Simulation summary

With BLYP, we obtain for Na3BrI2 in I4/mmm a computed minimum direct band gap of 3.728 eV.
With DFT (PBEsol), we obtain for the (110) surface of Sn2InTe4 in I-42d (thickness t = 7.4 Å) a density of states N(E) averaged over approximately E_F ± 0.2 eV of 0.395 states/eV per atom.
Calculations on CoRu4Mo in P-6m2 with r2SCAN meta-GGA yield a magnetization M of 0.30 Bohr magnetons per atom.
Calculations on the point defect Ga_{Al}^× in AlGa3NP3 in P3m1 (periodic cell with 32 atoms) with BEEF-vdW yield a computed energy gap between occupied and unoccupied states of 0.000 eV.
Calculations on the (10-10) surface of AlCu2Ti in P63/mmc (thickness t = 7.1 Å) with HSE06 hybrid DFT yield a workfunction of 3.85 eV.
Calculations on the (001) surface of Zn2Ag2Au3 in C2/m (thickness t = 12.6 Å) with r2SCAN meta-GGA yield a mean distance to the closest neighbouring atom of 2.655 angstrom, a vertical distance between the film's topmost and bottommost nuclei of 11.35 angstrom and a minimum distance between any two atoms of 2.581 angstrom.
Calculations on In2ZnY in P4/mmm with r²SCAN+D3(BJ) yield a density of states N(E) averaged over approximately E_F ± 0.4 eV of 0.327 states/eV per atom.
Calculations on Mo4Ta3 in R-3m with vdW-DF-cx (remark: doubtful: it includes the strain energy of another functional's geometry) yield a formation energy per atom of -0.18 eV per atom.
With PET-OMAD-S (machine-learned potential), we obtain for Al3InP3Sb in R3m a bulk modulus B_0 of 68 GPa.
With HISS, we obtain for the (11-20) surface of Sr3SSe2 in P-3m1 (thickness t = 4.3 Å) a computed band gap of 3.60 eV.
With r2SCAN meta-GGA, we obtain for the point defect S_{O} (2-fold site) in Al5N3O3 in Pmm2 (1 in every 12 substituted) an a-axis length of 3.063 angstrom, a unit-cell parameter b of 9.415 angstrom, a unit-cell edge length c of 4.378 angstrom, a ⟨d_NN⟩ (dopant site, 2-fold coordination) of 2.152 angstrom and an atomic volume change ΔΩ/Ω_0 of 1.752 %.
Calculations on NiPt6FeMn in Fmm2 with PBEsol+DMFT yield a highest long-lived on-site d-electron moment in the paramagnetic (PM) phase of 3.699 μB and a max. instantaneous d moment of 3.847 μB.
With r2SCAN meta-GGA, we obtain for the point defect Rh_{Te} in β-TeO3 (1 in every 8 substituted) a ΔE_sub of 3.12 eV.
Calculations on Ag4Au5Pt in P4/mmm with EAM (force field) yield a bulk modulus B_0 of 142 GPa.
With DFT-LDA, we obtain for PbZrO4 in I41md (remark: doubtful: it includes the strain energy of another functional's geometry) a formation energy per atom of -2.43 eV per atom.
With BEEF-vdW, we obtain for Mn3N2 in I4/mmm (remark: not the ground state) a density of states N(E) averaged over approximately E_F ± 0.4 eV of 0.708 states/eV per atom, a DOS spin polarization near E_F of -26.41 % and a maximum site-projected spin moment of 2.763 μB. When it is measured, the ordered moment is 3.4 μB (for Mn, 11 K, neutron powder diffraction).
Calculations on AlHf4C2Se in P-6m2 with DFT (PBEsol) yield a formation energy per atom of -0.99 eV per atom.
Calculations on the point defect V_{Mg}^× (next to 12 Mg) in AlCuMg14 in P-6m2 (periodic cell with 48 atoms) with DFT (PBEsol) yield a density of states N(E) averaged over approximately E_F ± 0.4 eV of 0.368 states/eV per atom.
With r2SCAN meta-GGA, we obtain for the point defect As_{Se} in Ga2SiSe in I-42d (1 in every 16 substituted) an a-axis length of 5.668 angstrom, a unit-cell edge length c of 11.50 angstrom, a ⟨d_NN⟩ (dopant site, 4-fold coordination) of 2.457 angstrom and an atomic volume change ΔΩ/Ω_0 of -0.259 %.
Calculations on the (10-10) surface of CoMnGe in P-62m (thickness t = 5.3 Å) with DFT (PBEsol) yield a magnetization M of 1.40 Bohr magnetons per atom.
With WC, we obtain for the (010) surface of MgF2 in Pbcn (thickness t = 11.1 Å) (remark: doubtful: it includes the strain energy of another functional's geometry) an E_surf of 0.89 J/m2.
Calculations on the point defect Bi_{Mn} in kutnohorite MnCaC2O6 (1 in every 4 substituted) with r2SCAN meta-GGA yield an a-axis length of 4.904 angstrom, a unit-cell edge length c of 16.99 angstrom, a ⟨d_NN⟩ (dopant site, 6-fold coordination) of 2.480 angstrom and an atomic volume change ΔΩ/Ω_0 of 5.081 %.
With PET-MAD-S 1.6 (machine-learned potential), we obtain for Sn2Si5 in C2/m a Hill shear modulus of 41.31 GPa, an isotropic Young's modulus in the Voigt–Reuss–Hill (VRH) scheme of 103.3 GPa, a Voigt-Reuss-Hill Poisson ratio ν_VRH of 0.250, a theoretical Vickers hardness (H_v, empirical model) of 6.238 GPa, a longitudinal sound velocity v_l (polycrystalline) of 5.753 km/s and an isotropic aggregate V_S of 3.320 km/s.
With r2SCAN meta-GGA, we obtain for the (010) surface of Al2Zn2Au5 in C2/m (thickness t = 6.5 Å) a workfunction of 4.68 eV.